Compound & Space group & Case & observed & Method & Remark & Result \\
\hline
MgCd$_5$S$_4$Se$_2$ & Cm, #8 & - & - & PET-OMat-S (machine-learned potential) & - & formation energy -0.75 eV per atom \\
CaAlGaSe4 & Ama2 & - & - & MACE-MPA-0 (machine-learned potential) & without LO-TO splitting & highest zone-center phonon frequency 363 cm⁻¹ \\
RbMgBi & P4/nmm & - & - & PET-OMat-S (machine-learned potential) & - & formation energy -0.45 eV per atom \\
Na$_2$LiO$_3$ & Cm, #8 & - & - & r2SCAN & - & formation energy -1.24 eV per atom \\
In$_2$AlPSb$_2$ & Cm, #8 & under an applied pressure of 1 GPa & - & PBEsol & - & lowest optical phonon at the zone centre (negative if imaginary) 44.10 cm⁻¹ \\
silver tetrathiophosphate & P-43m, #215 & ε$_{biax}$ = +1.5% in the (111) plane & unstrained Ag3PS4 (Pmn21): optical gap = 2.43 eV (at room temperature, by diffuse reflectance) & LDA & doubtful: the gap is so narrow that the bands may be crossed or inverted & calculated smallest direct gap 0.841 eV \\
Sn2GeSi & Fmm2 & -0.5% biaxial strain in the (100) plane & - & GFN1-xTB (tight binding) & doubtful: it relaxed to a cell whose proportions differ from the given one's by over 8% & volume 28.1 Å³ per atom \\
Hf$_4$SnPbAs$_6$ & I-42m, #121 & - & - & PBEsol & without LO-TO splitting & highest zone-center phonon frequency 239 cm⁻¹ \\
Sr2Cd2In6O12Te & Fmm2 & - & - & SevenNet-0 (machine-learned potential) & - & formation energy -1.56 eV per atom \\
Pb$_5$S$_2$Se$_3$ & I4/mmm, #139 & - & - & evGW0@r2SCAN & - & calculated smallest direct gap 0.702 eV \\
InGa$_2$Te$_2$ & R3m, #160 & - & - & LDA & without LO-TO splitting & highest zone-center phonon frequency 145 cm⁻¹ \\
PbCdSn2Sb4 & I-4 & - & - & HSE06 & - & volume 37.9 Å³ per atom \\